First-principles data

compound & space group & method & remark & formation energy [eV/atom] & measured \\
\hline
ordered Ba0.25Sr0.75O2 & Imm2, #44 & r²SCAN & - & -2.01 & - \\
ordered InP0.75Sb0.25 & P3m1, #156 & SCAN & doubtful: it includes the strain energy of another functional's geometry & -0.26 & - \\
Mn5Al2 & R-3m, #166 & HSE06 & doubtful & 0.02 & - \\
Tl2TaSI5 & I4mm, #107 & MACE-MPA-0 (machine-learned potential) & doubtful: it relaxed to a cell whose proportions differ from the given one's by over 8% & -0.71 & - \\
NaPSe2 & R3m, #160 & WC & - & -0.40 & - \\
Hg4S3Se & Cm & HSE06 & - & -0.26 & - \\
In4AlSb5 & I-4 & r²SCAN & - & -0.25 & - \\
TaRu2Pt & I-4m2 & r2SCAN-L & - & -0.36 & - \\
Zr2Co & I4/mcm, #140 & r²SCAN & - & -0.18 & formation enthalpy -79.3 kJ/mol, or -0.274 eV per atom (by direct synthesis calorimetry) \\
ordered Sr0.5Ca0.5Cu & Amm2, #38 & r²SCAN & - & -0.06 & - \\
MgLuZn & P-62m & SevenNet-l3i5 (machine-learned potential) & - & -0.25 & - \\
CdHgSSe & P3m1 & r²SCAN & - & -0.51 & - \\
CsGaS2-mC16 & C2/c, #15 & HSE06 & doubtful: it includes the strain energy of another functional's geometry & -1.19 & - \\
ZrIr2In & I4/mmm, #139 & r2SCAN+SOC & - & -0.71 & - \\
SnPbC2Si8 & P1, #1 & r²SCAN & - & 0.33 & - \\
Zn3PtGa4 & P4/mmm, #123 & PBEsol & - & -0.08 & - \\
MgAl2Se3S & Cm & r2SCAN+D3(BJ)-ATM & - & -1.21 & - \\
ordered Cd0.25Zn0.75S0.75Te0.25 & P3m1, #156 & LDA & doubtful: it includes the strain energy of another functional's geometry & -0.65 & - \\
C15 LaPt2 & - & r2SCAN+rVV10 & - & -1.15 & - \\
BaSc2Y & P4/mmm & MACE-MPA-0 (machine-learned potential) & - & 0.25 & - \\
Pt3O8 & R-3 & r2SCAN+D3(BJ)-ATM & - & -0.26 & - \\
Mg2SnPbPAs3 & P1, #1 & LDA & doubtful: it includes the strain energy of another functional's geometry & -0.20 & - \\
ordered Cd0.2Mg0.6Zn0.2S0.2Te0.8 & Cm, #8 & LDA & doubtful: it includes the strain energy of another functional's geometry & -0.72 & - \\
BaSrScNbO6 & Cm & r²SCAN & - & -3.42 & - \\
SrAuSi & P6_3/mmc, #194 & PBEsol & - & -0.66 & - \\
PtAg & P-3m1, #164 & PBEsol+SOC & doubtful: it includes the strain energy of another functional's geometry & 0.02 & - \\
Hf2N2Se & P63/mmc & HSE06 & doubtful: it includes the strain energy of another functional's geometry & -1.79 & - \\
TaTi2C3 & P-6m2, #187 & WC & doubtful: it includes the strain energy of another functional's geometry & -0.28 & - \\
Ta3CN2 & Cm, #8 & r²SCAN & - & -1.01 & - \\
Sr3MgO & Pm-3m & HSE06 & doubtful: it includes the strain energy of another functional's geometry & -1.06 & - \\
SnTe & Cmc21 & rev-vdW-DF2 & - & -0.28 & SnTe (Fm-3m): formation enthalpy -60.67 kJ/mol (298 K, mass spectrometry of the vapour) \\
Mn3SnGe2 & P6/mmm & r²SCAN & - & -0.08 & - \\